Formula; Space group; expt.; Method; Remark; Result
Mn3Ni7Ge2 (manganese nickel germanide); I4/mmm; -; r2SCAN meta-GGA; -; "largest atom-resolved magnetic moment 3.73 μB; saturation magnetic polarisation Js 1.27 T; spin polarization ratio at the Fermi energy (absolute value) 14 %; energy of the lowest non-ferromagnetic order relative to the ferromagnetic state 30 meV per magnetic atom"
MoOF3; Cmcm; -; r2SCAN meta-GGA; -; "largest atom-resolved magnetic moment 0.40 μB; saturation magnetic polarisation Js 0.00 T; energy of the lowest non-ferromagnetic order relative to the ferromagnetic state -22 meV per magnetic atom"
Sr2Ru3O8 (strontium ruthenium oxide); C2/m; -; r2SCAN meta-GGA; -; "largest atom-resolved magnetic moment 1.06 μB; saturation magnetic polarisation Js 0.00 T; energy of the lowest non-ferromagnetic order relative to the ferromagnetic state -75 meV per magnetic atom"
Ti-Co compound Ti3Co5; Im-3m; -; r2SCAN meta-GGA; -; "largest atom-resolved magnetic moment 1.90 μB; saturation magnetic polarisation Js 0.57 T; spin polarization ratio at the Fermi energy (absolute value) 63 %; energy of the lowest non-ferromagnetic order relative to the ferromagnetic state 27 meV per magnetic atom"
GdTa7O19 (gadolinium tantalum oxide); P-6c2; -; r2SCAN meta-GGA; the magnetic order is undecided; "largest atom-resolved magnetic moment 6.90 μB; saturation magnetic polarisation Js 0.24 T; energy of the lowest non-ferromagnetic order relative to the ferromagnetic state 0.0 meV per magnetic atom"
MgZr3Co8; R3m; -; r2SCAN meta-GGA; -; "largest atom-resolved magnetic moment 1.51 μB; saturation magnetic polarisation Js 0.63 T; spin polarization ratio at the Fermi energy (absolute value) 45 %; energy of the lowest non-ferromagnetic order relative to the ferromagnetic state 34 meV per magnetic atom"
CrTa3S6 (chromium tantalum sulfide); P6322; saturation moment per atom = 0.28 μB (magnetometry); r²SCAN+rVV10; -; "largest atom-resolved magnetic moment 2.82 μB; saturation magnetic polarisation Js 0.20 T; spin polarization ratio at the Fermi energy (absolute value) 88 %; energy of the lowest non-ferromagnetic order relative to the ferromagnetic state 21 meV per magnetic atom"
Sm2Ho3Si4 (samarium holmium silicide); P21/c; -; r2SCAN meta-GGA; "4f moments left out; the magnetic order is undecided"; "largest atom-resolved magnetic moment 0.09 μB; saturation magnetic polarisation Js 0.05 T; spin polarization ratio at the Fermi energy (absolute value) 13 %; energy of the lowest non-ferromagnetic order relative to the ferromagnetic state 3 meV per magnetic atom"
Ac2MgO2; I4/mmm; -; r2SCAN meta-GGA; -; "largest atom-resolved magnetic moment 0.26 μB; saturation magnetic polarisation Js 0.00 T; spin polarization ratio at the Fermi energy (absolute value) 0.00 %"
Ru-Pt compound RuPt8; I4/mmm; -; r2SCAN meta-GGA; -; "largest atom-resolved magnetic moment 2.15 μB; saturation magnetic polarisation Js 0.47 T; spin polarization ratio at the Fermi energy (absolute value) 1 %; energy of the lowest non-ferromagnetic order relative to the ferromagnetic state 70 meV per magnetic atom"
NaYIrO4 (sodium yttrium iridium oxide); P21/c; -; r2SCAN meta-GGA; the magnetic order is undecided; "largest atom-resolved magnetic moment 0.36 μB; saturation magnetic polarisation Js 0.13 T; energy of the lowest non-ferromagnetic order relative to the ferromagnetic state 2 meV per magnetic atom"
Fe3Co2; R-3m; Fe3Co2 (Im-3m): saturation magnetisation = 2.45 T (film, electrodeposited with 3 g/L reducer additive, unannealed, under 0.8% boron, VSM); r2SCAN meta-GGA; -; "largest atom-resolved magnetic moment 3.00 μB; saturation magnetic polarisation Js 2.47 T; spin polarization ratio at the Fermi energy (absolute value) 38 %; energy of the lowest non-ferromagnetic order relative to the ferromagnetic state 231 meV per magnetic atom"
Tb-In-Bi compound Tb10In3Bi3; P-62m; -; r²SCAN+rVV10; "4f moments left out; the magnetic order is undecided"; "largest atom-resolved magnetic moment 0.08 μB; saturation magnetic polarisation Js 0.02 T; spin polarization ratio at the Fermi energy (absolute value) 18 %; energy of the lowest non-ferromagnetic order relative to the ferromagnetic state 1 meV per magnetic atom"
MgCr2Se4; C2/m; -; r2SCAN meta-GGA; the magnetic order is undecided; "largest atom-resolved magnetic moment 2.91 μB; saturation magnetic polarisation Js 0.48 T; energy of the lowest non-ferromagnetic order relative to the ferromagnetic state 0.0 meV per magnetic atom"
Zn2V4O9 (zinc vanadium oxide); P-1; -; r²SCAN+U; -; "largest atom-resolved magnetic moment 1.42 μB; saturation magnetic polarisation Js 0.46 T; energy of the lowest non-ferromagnetic order relative to the ferromagnetic state 5 meV per magnetic atom"
Cu3ScO6 (copper scandium oxide); Cmmm; -; r²SCAN+U; -; "largest atom-resolved magnetic moment 0.94 μB; saturation magnetic polarisation Js 0.00 T; energy of the lowest non-ferromagnetic order relative to the ferromagnetic state -46 meV per magnetic atom"